DFT results

hexagonal MoN (P6<sub>3</sub>/mmc, no. 194), under 4.5 GPa pressure by r²SCAN -> unit-cell edge length a 2.834 Å, c lattice constant 11.35 Å, ρ 9.250 g cm⁻³, average nearest-neighbour interatomic distance 2.148 Å, shortest N–X distance (X in the first shell) 2.130 Å, d<sub>max</sub> from N to its first coordination shell 2.202 Å; vs experiment: MoN (phase not stated) at ambient pressure: density = 9.18 g/cm³
monoclinic MgZnPbSnS<sub>4</sub> (P2/m, no. 10), uniaxially strained by +2.4% along [010] by r²SCAN -> unit-cell edge length a 6.660 Å, cell parameter along the b axis 3.963 Å, c lattice constant 6.839 Å, ρ 5.288 g cm⁻³, average nearest-neighbour interatomic distance 2.671 Å, shortest Pb–X distance (X in the first shell) 2.947 Å
tetragonal Li<sub>3</sub>ReO<sub>4</sub> (I-42m, no. 121), under 5 GPa pressure by HSE -> unit-cell edge length a 4.967 Å, c lattice constant 6.525 Å, ρ 5.591 g cm⁻³, average nearest-neighbour interatomic distance 1.874 Å, shortest Li–X distance (X in the first shell) 1.935 Å, d<sub>max</sub> from Li to its first coordination shell 2.018 Å
monoclinic KLaTi<sub>2</sub>O<sub>6</sub> (C2/m, no. 12), uniaxially strained by -1% along [010] by r²SCAN -> unit-cell edge length a 11.42 Å, cell parameter along the b axis 5.358 Å, c lattice constant 5.916 Å, ρ 3.652 g cm⁻³, average nearest-neighbour interatomic distance 1.981 Å, shortest Ti–X distance (X in the first shell) 1.746 Å
Ba3V2O8 (R-3m) by HSE -> unit-cell edge length a 5.806 Å, c lattice constant 21.26 Å, ρ 5.153 g cm⁻³, average nearest-neighbour interatomic distance 1.918 Å, average bond length from Ba to its 6 closest atoms 2.810 Å; vs experiment: a = 5.78, c = 21.34 Å (single crystal, 298 K), density = 5.2 g/cm³ (Sr3(PO4)2 type, single crystal, X-ray density, X-ray diffraction)
rhombohedral Pb<sub>4</sub>MgS<sub>5</sub> (R-3m, no. 166), under 1 GPa pressure by HSE -> unit-cell edge length a 4.078 Å, c lattice constant 50.69 Å, ρ 6.915 g cm⁻³, average nearest-neighbour interatomic distance 2.872 Å, shortest Mg–X distance (X in the first shell) 2.712 Å, d<sub>max</sub> from Mg to its first coordination shell 2.712 Å
Pb2SeTe (Pmm2) by r²SCAN -> unit-cell edge length a 4.490 Å, cell parameter along the b axis 6.367 Å, c lattice constant 4.583 Å, ρ 7.870 g cm⁻³, average nearest-neighbour interatomic distance 3.068 Å
monoclinic Ba<sub>2</sub>Cu<sub>2</sub>SSe<sub>2</sub> (C2/m, no. 12) by r²SCAN -> unit-cell edge length a 12.31 Å, cell parameter along the b axis 4.184 Å, c lattice constant 7.777 Å, ρ 5.738 g cm⁻³, average nearest-neighbour interatomic distance 2.598 Å, conventional unit-cell parameter β 121.2 degrees
trigonal Ga<sub>2</sub>AlP<sub>3</sub> (P3m1, no. 156), biaxially strained by +1% in the (0001) plane by r²SCAN -> unit-cell edge length a 3.898 Å, c lattice constant 9.409 Å, ρ 3.478 g cm⁻³, average nearest-neighbour interatomic distance 2.366 Å, shortest Al–X distance (X in the first shell) 2.367 Å, d<sub>max</sub> from Al to its first coordination shell 2.377 Å
Cd7ZnSe8 (P3m1) by r²SCAN -> unit-cell edge length a 4.292 Å, c lattice constant 28.17 Å, ρ 5.484 g cm⁻³, average nearest-neighbour interatomic distance 2.616 Å
monoclinic BaBiO<sub>3</sub> (C2/m, no. 12), biaxially strained by -1% in the (001) plane by r²SCAN -> unit-cell edge length a 10.54 Å, cell parameter along the b axis 6.090 Å, c lattice constant 6.224 Å, ρ 7.986 g cm⁻³, average nearest-neighbour interatomic distance 2.255 Å, shortest O–X distance (X in the first shell) 2.119 Å; vs experiment: BaBiO3 (monoclinic distorted perovskite, C2/m): a = 6.182, b = 6.136, c = 8.663 Å (ceramic, 300 K, X-ray powder diffraction, on the paper's own axes); unstrained BaBiO3 (orthorhombic): density = 7.88 g/cm³
tetragonal ordered In<sub>0.4</sub>Ga<sub>0.6</sub>As (I-4m2, no. 119) by r²SCAN -> unit-cell edge length a 4.125 Å, c lattice constant 29.34 Å, ρ 5.411 g cm⁻³, average nearest-neighbour interatomic distance 2.504 Å